[PBE] AlB2-type TaB₂ [No. 191], at a pressure of 6 GPa: volume = 9 Å3/atom; vs experiment: TaB2 (P6/mmm) at ambient pressure: volume 8.81 Å³/atom (diffraction)
[PBEsol] Zr₂Al₃C₄ [No. 194]: volume = 12 Å3/atom
[r2SCAN+D3(BJ)] Sb₂S₃ [No. 166], (0001) biaxial strain, ε = +2.4%: volume = 25 Å3/atom; vs experiment: unstrained Sb2S3 (Pnma): volume 24.41 Å³/atom (diffraction)
[PBEsol] Hf₃Ti₂Ge₃ [No. 193]: volume = 17 Å3/atom